DFT results

Co₅P₂Si (space group #115) was studied in r2SCAN+rVV10, where its volume per atom equals 10.9 Å3/atom. Within r2SCAN+U, CuNiO₆Ru₂ (space group #146) is found to have a volume per atom of 10.2 Å3/atom. Within PBEsol, GeMn₂Si (space group #4) is found to have a volume per atom of 11.8 Å3/atom. molybdenum diphosphide (space group #58) was studied in r2SCAN+rVV10, where its volume per atom equals 16.7 Å3/atom. Within r²SCAN, S₈V₆Y (space group #1) is found to have a volume per atom of 18.2 Å3/atom. Within r²SCAN, C₃Sc₄ (space group #166) is found to have a volume per atom of 14.5 Å3/atom. CuF₆ScSr (space group #2) was studied in r²SCAN, where its volume per atom equals 13.7 Å3/atom. Within r²SCAN, BaS₆Sb₂Sn (space group #11) is found to have a volume per atom of 25.9 Å3/atom. Within r2SCAN+rVV10, Ag₃LaSb₂ (space group #164) is found to have a volume per atom of 23.5 Å3/atom. Within r²SCAN, AlN₅Ni₂Zr₂ (space group #8) is found to have a volume per atom of 11.1 Å3/atom. MgO₆TiW (space group #143) was studied in r²SCAN, where its volume per atom equals 10.5 Å3/atom. As2TeSeS (space group Cc) was studied in r2SCAN+rVV10, where its volume per atom equals 29.4 Å3/atom. N₅Nb₂SrTi (space group #63) was studied in r2SCAN+rVV10, where its volume per atom equals 11.8 Å3/atom. AlN (space group P42/mnm) was studied in r²SCAN, where its volume per atom equals 10.8 Å3/atom. In the lab, AlN (P63mc) shows a volume of 10.43 Å³/atom (diffraction). O₅Sc₂Sr₂ (space group #52) was studied in r²SCAN, where its volume per atom equals 14.0 Å3/atom. Within r²SCAN, Fe6Zn (space group R-3) is found to have a volume per atom of 11.9 Å3/atom.